formula & space group & case & functional & remark & result & measured \\
\hline
Ge5Si7 & No. 156 & -1% strain applied along the [1-100] axis & r2SCAN meta-GGA & - & theoretical Eg^dir 0.722 eV & - \\
Mg2Pt & No. 180 & - & PET-OMat-S (machine-learned potential) & - & cell volume per atom 19.2 A^3/atom & - \\
Ge4SSe2Te & No. 6 & -1% equibiaxial strain in (001) & DFT (PBEsol) & - & effective mass of electrons 0.26 m₀ & - \\
ordered PtGe0.25Si0.75 & No. 6 & -1.6% strain applied along the [010] axis & rSCAN & - & N(E) within ~0.2 eV of EF 0.233 states/eV per atom & - \\
Mg2InGa3O8 & No. 166 & -1.6% equibiaxial strain in (0001) & MACE-MPA-0 (machine-learned potential) & - & cell volume per atom 11.1 A^3/atom & - \\
GeSi5 & C2/m & +1% uniaxial strain along [010] & DFT (PBEsol) & - & E(ε) − E(0) 0.971 meV per atom; uniaxial stress (tension positive) 1.516 GPa & - \\
PdAu & R-3m & -1% biaxial strain in the (0001) plane & DFT (PBEsol) & - & a 2.804 Å; c-axis lattice parameter 13.90 Å; ρ_calc 15.96 g cm⁻³; ⟨dNN⟩ 2.804 Å; distance from gold to the closest atom in its first coordination shell 2.804 Å; longest Au–neighbour distance in the first coordination sphere 2.827 Å & - \\
MgCo4O5 & No. 82 & - & MACE-MPA-0 (machine-learned potential) & without LO-TO splitting & maximum zone-center phonon frequency (no LO-TO splitting) 481 1/cm & - \\
Pd4Al3Si & R3 & - & DFT (PBE) & - & ρ_calc 7.616 g cm⁻³; ⟨dNN⟩ 2.545 Å; a 6.950 Å; c-axis lattice parameter 8.361 Å; mean distance between the aluminum site and the 13 closest atoms 2.805 Å & - \\
L21 TaFe2Al & - & - & PET-OMat-S (machine-learned potential) & - & G_Hill 140.9 GPa; VRH Young's modulus 348.6 GPa; Poisson's ratio (Voigt–Reuss–Hill average) 0.237; longitudinal acoustic velocity (polycrystalline average) 6.291 km/s; isotropic aggregate VS 3.695 km/s; Debye temperature from elastic wave velocities 520.5 K & - \\
ScGe2SbS5 & - & two-dimensional crystal, uniaxial strain of -2% parallel to the shortest primitive vector & DFT (PBE) & - & E(ε) − E(0) 0.576 meV per atom; uniaxial membrane stress (negative in compression) -2.180 N/m & - \\
ordered GaAs0.5Sb0.5 & No. 156 & - & PET-OMat-S (machine-learned potential) & - & heat of formation -0.20 eV atom⁻¹ & - \\
GST-124 & - & two-dimensional crystal & revPBE & - & theoretical electronic band gap 0.30 eV & - \\
CoNi4Si10 & No. 71 & +1% strain applied along the [001] axis & DFT (PBE) & - & longest Ni–neighbour distance in the first coordination sphere 2.376 Å; average transverse strain -0.326 % & - \\
VCoSi & Pnma & - & r2SCAN+rVV10 & - & theoretical electronic band gap 0.00 eV & - \\
L10 PtZn & P4/mmm & +0.5% biaxial strain in the (001) plane & DFT (PBE) & - & cell volume per atom 14.6 A^3/atom & unstrained PtZn (P4/mmm): volume = 14.40 Å³/atom (diffraction) \\